Calculated properties

* orthorhombic Ni2In3 (space group Immm): r2SCAN volume 18.1 Å³/atom; vs experiment: Ni2In3 (P-3m1): volume = 17.65 Å³/atom (diffraction)
* trigonal RhLiRbCsBr6 (space group P3m1), -1.5% biaxial strain in the (11-20) plane: PET-OMAD-S (machine-learned potential) volume 29.3 Å³/atom
* rhombohedral PbGe3O8 (space group R-3): r2SCAN volume 9.6 Å³/atom
* monoclinic PbCa2Br6 (space group C2/m): HSE06+D3(BJ) volume 32.3 Å³/atom
* rhombohedral ordered CdS0.5Se0.5 (space group R3m): PET-OMat-S (machine-learned potential) volume 28.0 Å³/atom
* Sc3LiAl2 (space group P4/mmm): PET-MAD-S 1.6 (machine-learned potential) volume 20.2 Å³/atom
* tetragonal AgRbC2 (space group P4/mmm): r2SCAN volume 26.8 Å³/atom
* cubic Y3MgC (space group Pm-3m), +1% uniaxial strain along [110]: r2SCAN volume 25.0 Å³/atom
* W2TiMoSe8 (space group Pmm2): r2SCAN+rVV10 volume 21.0 Å³/atom
* rhombohedral Au6Nb2Ta (space group R-3m): HSE06 volume 17.1 Å³/atom
* tetragonal Ag4Si (space group I-42m): r2SCAN volume 18.1 Å³/atom
* tetragonal Zn2RuY3 (space group P4/mmm): PBEsol volume 20.9 Å³/atom
* trigonal Cd6S3Se2Te (space group P3m1): LDA volume 26.9 Å³/atom
* tetragonal ScIn (space group P4/mmm): PBEsol+SOC volume 21.6 Å³/atom
* rhombohedral ZrLa2SrO6 (space group R-3): r2SCAN+rVV10 volume 15.8 Å³/atom
* Cd3Hg5S6Se2 (space group P3m1): HISS volume 26.1 Å³/atom